Simulation summary

HSEsol predicts that orthorhombic ordered Ba0.5Ca0.5NbB4 (Immm) has a calculated band gap of 0.0 eV.
PBEsol+DMFT gives cubic ZrRuZnIn (F-43m) (fixed ZrCoZnIn cell) a largest lasting moment of a d shell in the paramagnet of 0.169 μB, a largest instantaneous moment of a d shell of 1.460 μB and a mass enhancement of the quasiparticles of 1.097.
TM predicts that cubic HgTe (F-43m) (-1% uniaxial strain parallel to [110]) has an energy relative to the unstrained cell of 0.273 meV/atom and a uniaxial stress, positive in tension of -0.277 GPa.
r2SCAN gives rhombohedral ordered In0.2Ga0.4Al0.4As (R3m) a formation energy of -0.5 eV/atom.
Experiment gives Zn (P63/mmc) a resistivity of 5.92 μΩ cm (298 K, conductivity). r2SCAN predicts that hexagonal close-packed Zn (initial structure: hcp) has a resistivity at 300 K of 6 μΩ cm.
HSE06 predicts that monoclinic K2CdGeS4 (C2) has a formation energy of -1.0 eV/atom.
PBEsol gives monoclinic K3TaSe3S (Cm) a lowest optical phonon at the zone centre (negative if imaginary) of 41.65 cm⁻¹, a mean electronic relative permittivity of 3.979 and a long-wavelength refractive index (mean over directions) of 1.995.
TM predicts that tetragonal Ga6AlSb7 (I-4m2) has a calculated smallest direct gap of 0.456 eV.
r2SCAN gives tetragonal AlB4N5 (I-4m2) (+2% uniaxial strain parallel to [110]) a volume of 7 Å³/atom.
r2SCAN predicts that La6Sb2BiAs3 (C2) has a density of states within about 0.4 eV of the Fermi level of 0.119 states/eV per atom, a highest zone-centre vibration of the computed cell of 153.9 cm⁻¹ and an energy of mixing from La3SbAs2 and La3SbBi2 in the Immm structure of 11.02 meV/atom.
PBEsol+D3 gives monoclinic SnCl3 (C2/m) a lowest optical phonon at the zone centre (negative if imaginary) of 47.30 cm⁻¹.
HSE06 predicts that NiAu2Zn (P4/mmm) has an elastic Debye temperature of 253.2 K.
As measured, ScSbNi2O6 (R3) has an ordered moment of 1.72 μB (for Ni, 4 K, neutron powder diffraction). PBEsol predicts that rhombohedral ScSbNi2O6 (R3) (remark: not the ground state) has a largest spin moment on one atom of 1.569 μB.
r2SCAN gives epsilon1-Cu3Ge (Pmmn) ((010)-plane biaxial strain: +1%) a density of states within about 0.2 eV of the Fermi level of 0.268 states/eV per atom, an energy relative to the unstrained cell of 1.415 meV/atom and a mean in-plane stress, positive in tension of 1.704 GPa.
RPA@PBEsol predicts that CaCoMnGe2 (I-4m2) (remark: doubtful: it includes the strain energy of another functional's geometry) has a formation energy of -0.4 eV/atom.
HSE06 predicts that tetragonal Al3NP2 (P-4m2) has a calculated band gap of 1.2 eV.